orthorhombic NbReSe4 in Pmn21 by optB86b-vdW => heat of formation -0.58 eV atom⁻¹
HfO2: monoclinic HfO2 with 1 O and 2 Ta added, and 2 Hf removed, in charge state +1, structure 980aeb by our DFT code (PBEsol) => energy relative to the initial configuration -2.05 eV
Ru: the Ru(0001) surface with 2 C and 2 O added, structure 4fc74c by our DFT code (PBEsol) => energy relative to the initial configuration -0.58 eV
monoclinic Li3(TeO3)(OH) in P21/m by r2SCAN+rVV10 => density ρ 3.48 g/cm³, E_compound − E_competing phases -4 meV atom⁻¹, cohesive energy 4.11 eV atom⁻¹
hexagonal TbPdAl by r2SCAN meta-GGA => density ρ 8.16 g/cm³, E_compound − E_competing phases 11 meV atom⁻¹, total DOS at the Fermi energy 0.64 per eV per atom
⅔ F + ⅓ OH on the Si face of 3C-SiC(111) by VASP (PBE) => surface grafting energy -1.04 eV per site, depth of the valence band maximum below the vacuum level 7.03 eV
trigonal Pt2GaSn2 in P-3m1 by r2SCAN meta-GGA => heat of formation -0.36 eV atom⁻¹
GaAs doped to 10^19.8 cm⁻³ with beryllium and grown at 900 °C with the anion chemical potential a fraction 0.5 of the way from the anion-poor to the anion-rich limit by HSE (33% exact exchange) defect energies in mass action => log₁₀ of the free-hole density n_h in cm⁻³ 19.80, base-10 logarithm of the compensating charge per cubic centimeter 16.85, μ − μ_sat -0.163 eV
rhombohedral KBiSe2 in R-3m by r2SCAN+rVV10 => mean atomic volume 30.0 Å³ per atom [expt.: volume = 30.22 Å³/atom (298 K, diffraction)]
tetragonal BaCaRuSi in P4/nmm by r2SCAN+rVV10 => density ρ 4.27 g/cm³, cohesive energy 4.46 eV atom⁻¹
trigonal cadmium metaarsenate in P-31m by r2SCAN+rVV10, averaged at 300 K => avg. m_h* 1.68 m_e
monoclinic ZnBe2O3 in Cc by r2SCAN meta-GGA => incompressibility 193 GPa
−1% strained Pt3Rh/Pd(111) surface by RPBE with the computational hydrogen electrode => oxygen reduction overvoltage 0.879 V, hydrogen overpotential 0.29 V
tetragonal BaNi2Ge2 (001) surface in I4/mmm, NM calculation by r2SCAN+rVV10 => work function Φ 1.54 eV
rhombohedral Hg2InTaO6 in R-3 by r2SCAN meta-GGA => total magnetic moment per atom 0.00 Bohr magnetons per atom
Ba paired with S in Al12Ga24N36 by HSE06 configuration-coordinate curves (equal parabolas), with PBE+U band edges corrected to HSE06 => capture barrier for holes 0.250 eV
rhombohedral ZnIrF6 in R-3 by r2SCAN meta-GGA => heat of formation -2.01 eV atom⁻¹
hexagonal Ir6Sn5B2 (11-20) surface in P-62m by r2SCAN meta-GGA => E_surf 1.21 J m⁻²
cubic YNi4In in F-43m by r2SCAN+rVV10 => mean atomic volume 14.1 Å³ per atom
trigonal Na2PtC2 in P-3m1 by r2SCAN+rVV10 => density ρ 4.97 g/cm³, E_compound − E_competing phases 24 meV atom⁻¹, cohesive energy 4.85 eV atom⁻¹
trigonal WTeSe in P-3m1 by r2SCAN+D4 => mean atomic volume 23.3 Å³ per atom
hexagonal YPtP in P-6m2 by r2SCAN meta-GGA => heat of formation -1.52 eV atom⁻¹
Ta3Ru2CuSn3 in Cc by HSE06 hybrid DFT => theoretical band gap 0.96 eV
tetragonal CsPd2P2 in I4/mmm by r2SCAN+rVV10 => heat of formation -0.52 eV atom⁻¹